Task: estimate the r²SCAN result for Mg$_{2}$PtPd (space group Cmmm, orthorhombic).
Answer: unit-cell parameter a 6.046 angstrom, b-axis length 6.832 angstrom and c 3.008 angstrom

Task: estimate the HSE result for a zirconium atom occupying an aluminum lattice site in chalcopyrite CuAlS$_{2}$ (1 in 10).
Answer: unit-cell parameter a 5.338 angstrom, c 10.65 angstrom, avg. dopant–NN distance (4 neighbors) 2.476 angstrom and relative change in mean atomic volume 1.586 %

Q: What does r²SCAN give for a tantalum atom occupying a copper lattice site in stannite Cu$_{2}$HgSnSe$_{4}$ (1 in 8)?
A: The unit-cell parameter a is 5.890 angstrom, the c is 11.89 angstrom, the avg. dopant–NN distance (4 neighbors) is 2.437 angstrom and the relative change in mean atomic volume is 4.455 %.

Q: What does r²SCAN give for PtCu (space group I4$_{1}$/amd, tetragonal)?
A: The unit-cell parameter a is 3.771 angstrom, the c is 7.644 angstrom, the density is 15.80 g cm⁻³, the average distance from each atom to its closest neighbor is 2.666 angstrom and the minimum atomic pair distance r$_{min}$ is 2.666 angstrom.
When PtCu (hongshiite, R-3m) is measured, the density is 15.75 g/cm³.

Q: What does r²SCAN give for a hydrogen atom occupying an oxygen lattice site in rutile RuO$_{2}$ (1 in 16)?
A: The unit-cell parameter a is 4.476 angstrom, the c is 3.086 angstrom, the avg. dopant–NN distance (3 neighbors) is 1.919 angstrom and the relative change in mean atomic volume is -0.832 %.

Task: estimate the r²SCAN result for an indium atom occupying a zinc lattice site in YZnGe (space group P6$_{3}$/mmc, hexagonal) (6.25% In).
Answer: unit-cell parameter a 4.202 angstrom, c 15.96 angstrom, avg. dopant–NN distance (3 neighbors) 2.608 angstrom and relative change in mean atomic volume 1.005 %

Q: What does r²SCAN give for Mg2Mo3O8 (space group P63mc) (remark: doubtful: this method may have relaxed the cell to another structure than the given one)?
A: The unit-cell parameter a is 5.759 angstrom and the c is 10.32 angstrom.
In the lab, it shows a = 5.763, c = 9.877 Å (293 K, diffraction).

Q: What does r²SCAN give for a nitrogen atom occupying a carbon lattice site (next to 3 Hf and 3 V) in Hf$_{2}$VC$_{3}$ (space group P$\bar{3}$m1, trigonal) (1 in 12)?
A: The unit-cell parameter a is 3.174 angstrom, the c is 7.706 angstrom, the avg. dopant–NN distance (6 neighbors) is 2.238 angstrom and the relative change in mean atomic volume is -0.294 %.

Q: What does r2SCAN+rVV10 give for 1T-PtSe$_{2}$ (space group P$\bar{3}$m1, trigonal)?
A: The unit-cell parameter a is 3.725 angstrom and the c is 5.318 angstrom.
Experiment gives it a = 3.724, c = 5.062 Å (trigonal, C6).

Task: estimate the r²SCAN result for In$_{7}$GaGeP$_{7}$ (space group P1, triclinic) (far pair).
Answer: unit-cell parameter a 8.230 angstrom, b-axis length 8.295 angstrom, c 13.91 angstrom and shortest Ge–Ge distance 7.026 angstrom

Q: What does r²SCAN give for Hg2Zn2SeTe3 (space group P3m1)?
A: The unit-cell parameter a is 4.402 angstrom, the c is 14.55 angstrom, the density is 6.757 g cm⁻³, the average distance from each atom to its closest neighbor is 2.662 angstrom and the minimum atomic pair distance r$_{min}$ is 2.647 angstrom.

Q: What does r²SCAN give for Ga substituting for In in Ti6In2N (space group P4/mmm) (1 in 8)?
A: The unit-cell parameter a is 4.165 angstrom, the c is 8.258 angstrom, the avg. dopant–NN distance (12 neighbors) is 2.855 angstrom and the relative change in mean atomic volume is -1.081 %.

Task: estimate the r²SCAN result for hexagonal WSi$_{2}$ (space group P6$_{2}$22, hexagonal).
Answer: unit-cell parameter a 4.580 angstrom and c 6.609 angstrom
When it is measured, a = 4.614, c = 6.414 Å (hexagonal).

Task: estimate the r²SCAN result for In$_{3}$Ga$_{2}$P$_{5}$ (space group C2, monoclinic).
Answer: unit-cell parameter a 12.74 angstrom, b-axis length 5.724 angstrom, c 9.015 angstrom, density 4.539 g cm⁻³, average distance from each atom to its closest neighbor 2.422 angstrom and β (conventional cell) 134.7 deg

Q: What does HSE give for a zirconium atom occupying a niobium lattice site in B-Nb$_{2}$O$_{5}$ (1 in 8)?
A: The unit-cell parameter a is 12.86 angstrom, the b-axis length is 4.932 angstrom, the c is 5.623 angstrom, the avg. dopant–NN distance (6 neighbors) is 2.096 angstrom and the relative change in mean atomic volume is 2.754 %.

Task: estimate the HSE result for CsTlO$_{2}$ (space group C2/m, monoclinic).
Answer: unit-cell parameter a 3.533 angstrom, c 20.12 angstrom, density 8.460 g cm⁻³, average distance from each atom to its closest neighbor 2.503 angstrom and average distance between Tl and its 6 nearest neighbours 2.335 angstrom